Simulation summary

Task: estimate the DFT-r2SCAN result for LuGeTeO6 (P312).
Answer: energy of formation -2.05 eV/atom

Task: estimate the DFT-HSE06 result for Ti3PbO (Pm-3m).
Answer: net moment 0.99 μB/atom

Q: What does rVV10 give for C16H8F6O6S2 (P-1) (at p = 6 GPa) (remark: doubtful: the cell isn't fully relaxed)?
A: The volume is 9.1 Å³/atom.
Experiment gives C16H8F6O6S2 (P-1) at ambient pressure a volume of 11.34 Å³/atom (100 K, diffraction).

Q: What does OFR2 give for CaMoF6 (Fm-3m)?
A: The calculated band gap is 0.00 eV.

Task: estimate the EAM (force field) result for Ti4Mo3 (Cm) ((010) biaxial strain, ε = -2%).
Answer: volume 16.3 Å³/atom

Task: estimate the DFT-PBEsol result for RuFeCoGa (P42/mmc).
Answer: density of states within about 0.4 eV of the Fermi level 0.692 states/eV per atom, spin polarisation near the Fermi level 15.66 %, largest spin moment on one atom 2.788 μB and energy relative to the F-43m order -7.732 meV/atom

Q: What does DFT-HSE06 give for Rb2TeBr2Cl2I2 (C2/m)?
A: The volume is 39.3 Å³/atom.

Task: estimate the DFT-HSE06 result for NaCuZrO3 (Cmcm).
Answer: calculated band gap 3.65 eV

Task: estimate the r2SCAN+SOC result for SrCa3Ru2Ga2 (Cm) (+1.12% shear strain between [010] and [100]).
Answer: density of states within about 0.4 eV of the Fermi level 0.639 states/eV per atom

Task: estimate the HSE12s result for CuAlTe2 (I-42d) (ε_[100] = +0.8%, uniaxial).
Answer: calculated smallest direct gap 2.327 eV
In experiments on unstrained CuAlTe2 (chalcopyrite, I-42d), the band gap is 2.06 eV (300 K).

Q: What does DFT-PBEsol give for U2NiAgSn2 (P-6m2)?
A: The density of states within about 0.2 eV of the Fermi level is 1.506 states/eV per atom, the spin polarisation near the Fermi level is 41.89 % and the largest spin moment on one atom is 1.861 μB.

Q: What does DFT-PBEsol give for GeSn4S2Te3 (I4/mmm)?
A: The volume is 27.1 Å³/atom.

Q: What does r2SCAN+rVV10 give for MgSn2I6 (C2/m) (on the lattice of MgGe2I6)?
A: The mean electron mass is 0.47 m_e.

Task: estimate the SevenNet-0 (machine-learned potential) result for MgTlO6Cl (P312).
Answer: lowest optical phonon at the zone centre (negative if imaginary) -99.53 cm⁻¹

Task: estimate the DFT-HSE06 result for Ti2Cu2WRu3 (P4mm).
Answer: density of states within about 0.2 eV of the Fermi level 0.344 states/eV per atom, shear modulus (Hill average) 108.4 GPa, Young's modulus (Hill average) 278.4 GPa, elastic constant C11 323.7 GPa, elastic constant C12 167.8 GPa and elastic constant C13 149.3 GPa

Q: What does MACE-MPA-0 (machine-learned potential) give for Ru7Ga3 (C2/m)?
A: The lowest optical phonon at the zone centre (negative if imaginary) is -83.33 cm⁻¹.